First-principles data

Formula & Space group & Case & Theory & Calculated widest gap near the Fermi level [eV] & Calculated gap between filled and empty levels [eV] & experimental value \\
\hline
FeSi-type RuSi & P213 & neutral Ru vacancy, 32-atom cell & HSE03 & 0.567 & 0.000 & undoped RuSi (P213): band gap = 0.26 eV (electrical transport) \\